Cu2C3N3H3I2 (Cmc21): theory against experiment

Volume: calculated: r2SCAN meta-GGA 16.01 Å³/atom | measured: 15.79 Å³/atom (150 K, diffraction)